MgCaRb2Sb2 (space group P-4m2), -0.5% uniaxial strain parallel to [001] / SCAN0 / calculated lowest direct bandgap: 2.714 eV / strain energy: 0.097 meV atom⁻¹ / σ (uniaxial, tension positive): -0.127 GPa
Ga2CuAsS2 (space group I-4m2) / SCAN (remark: doubtful: it includes the strain energy of another functional's geometry) / E_form: -0.56 eV per atom
Sc2MgSiN4 (space group I-42m), cell parameters taken from MgGa2SiN4 / DFT-PBEsol / elastic constant C44: 53.88 GPa
zinc blende iridium mononitride / rMS-RPBEl / R at 589 nm: 68.82 % / index of refraction at 589 nm: 2.708 / 589 nm extinction coefficient: 4.581 / index of refraction at 193 nm: 1.085 / 193 nm extinction coefficient: 1.292
Pd6Ni (space group C2/m) / hybrid DFT (HSE06) / calculated band-gap energy: 0.00 eV
BaSi7P10 (space group P1) / hybrid DFT (HSE06) / cell length a: 6.194 angstrom / cell length b: 8.125 angstrom / c: 8.178 angstrom / mass per unit volume: 2.904 g/cc / mean nearest-neighbour (NN) spacing: 2.291 angstrom / shortest P–neighbor distance in the first coordination shell: 2.189 angstrom; vs expt.: a = 6.154, b = 8.042, c = 8.14 Å (single crystal, single-crystal X-ray diffraction, on the paper's own axes)
AuBSe2 (space group I-42d) / hybrid DFT (HSE06) / mass per unit volume: 8.061 g/cc / mean nearest-neighbour (NN) spacing: 2.215 angstrom / cell length a: 5.616 angstrom / c: 9.554 angstrom / mean Au-site bond distance (CN = 4): 2.596 angstrom
MnAu5 (space group Pmmn), spins alternating (010) planes / DFT-PBEsol / calculated band-gap energy: 0.00 eV
Y2Ni3AlGe4 (space group P-4m2) / r²SCAN+rVV10 / atomic volume: 16.2 A^3/atom
ordered ZnSiP0.5SbAs0.5 (space group P1), P1 ordered phase, 67% dissimilar pairs / DFT (r2SCAN) / calculated band-gap energy: 1.13 eV
Ir2AgCu4 (space group R3m) / BEEF-vdW / D(E) averaged from about 0.2 eV below to about 0.2 eV above E_F: 0.638 states/eV per atom
PdHf3 (space group Pm-3n) / r²SCAN+rVV10 / D(E) averaged from about 0.2 eV below to about 0.2 eV above E_F: 1.109 states/eV per atom
α-yttrium pyrosilicate, +0.5% uniaxial strain parallel to [001] / B3PW91 / calculated lowest direct bandgap: 6.987 eV
Ni2PtCo3FeMn (space group P2/m), (001) biaxial strain, ε = +3.6% / TM / D(E) averaged from about 0.2 eV below to about 0.2 eV above E_F: 0.894 states/eV per atom / spin polarization near the Fermi level: -46.03 % / maximum spin magnetic moment on a single atom: 3.267 μ_B
Co5PtPd2 (space group Cmmm) / DFT-PBEsol / D(E) averaged from about 0.2 eV below to about 0.2 eV above E_F: 1.100 states/eV per atom / spin polarization near the Fermi level: -68.87 % / maximum spin magnetic moment on a single atom: 1.836 μ_B
Pb2AlCo2 (space group P-3m1) / DFT (r2SCAN) / E_form: 0.23 eV per atom
fluorite-type lead dioxide / DFT (LDA) / E_form: -1.09 eV per atom; vs expt.: PbO2 (plattnerite, P42/mnm): formation enthalpy = -277.4 kJ/mol (298.15 K)
AlGa4N2P3 (space group R3m), cell parameters taken from Ga4AlN2As3 / DFT (r2SCAN) / mean nearest-neighbour (NN) spacing: 2.176 angstrom / mean P-site bond distance (CN = 4): 2.343 angstrom
NiAg (space group Pmma) / DFT-PBEsol / D(E) averaged from about 0.2 eV below to about 0.2 eV above E_F: 1.401 states/eV per atom / spin polarization near the Fermi level: -58.16 % / G_H: 39.20 GPa / aggregate Young's modulus Y (VRH): 108.5 GPa / maximum spin magnetic moment on a single atom: 0.283 μ_B / Poisson's ratio (Voigt–Reuss–Hill average): 0.385
ordered Ta0.5Nb0.5I3Br (space group C2) / PET-OMAD-S+D3(BJ) (machine-learned potential) / atomic volume: 30.0 A^3/atom
dicesium uranyl tetrachloride (space group C2/m) / DFT (r2SCAN) / lowest optical phonon frequency at Γ (imaginary shown as negative): 35.86 cm^-1 / one-third of the trace of the high-frequency dielectric tensor: 2.763 / isotropically averaged refractive index n(λ → ∞): 1.662; vs expt.: refractive index = 1.608 (at 589 nm, least principal value)
SnTiHfS6 (space group R-3), +1.5% uniaxial strain parallel to [11-20] / r²SCAN+D3(BJ) / strain energy: 1.667 meV atom⁻¹ / σ (uniaxial, tension positive): 1.730 GPa
Sn6Mn5 (space group Immm) / DFT (r2SCAN) (remark: not the ground state; doubtful: it relaxed to a cell whose proportions differ from the given one's by over 8%) / E_form: 0.10 eV per atom
Zn2Sn3CaO6 (space group Cmm2) / r²SCAN+D3(BJ) / average electron effective mass: 0.73 m₀
CoPd4Mg5 (space group P4/mmm) / DFT-PBEsol / atomic volume: 15.1 A^3/atom
W3Ge4 (space group I4/mmm) / PET-OMAD-S (machine-learned potential) / atomic volume: 15.0 A^3/atom
ScAgZn4 (space group P63mc) / DFT-PBEsol / atomic volume: 15.4 A^3/atom
FeNi (space group P42/mmc), relaxed from Pmmm / HISS / D(E) averaged from about 0.2 eV below to about 0.2 eV above E_F: 0.272 states/eV per atom / spin polarization near the Fermi level: -43.16 % / maximum spin magnetic moment on a single atom: 3.380 μ_B; vs expt.: FeNi (alloy, Fm-3m): ordered moment = 2.6 μB (for Fe, neutron diffuse scattering)
molybdenum hexafluoride (space group Im-3m), P = 6 GPa / vdW-DF (remark: doubtful) / harmonic mean of the directional hole effective masses: 4.870 m₀
Sb9Se4S2 (space group P-1) / PET-OMAD-S (machine-learned potential) / atomic volume: 26.2 A^3/atom
Co3Ru3WTi (space group P-4m2), (100) biaxial strain, ε = +2% / DFT (r2SCAN) / calculated band-gap energy: 0.00 eV
Sb4O2S2TeSe (space group P-1), P-1 ordered phase, 100% dissimilar pairs / PBEsol+D3(BJ) (remark: doubtful: it includes the strain energy of another functional's geometry) / E − E(Cm ordering): 0.441 meV atom⁻¹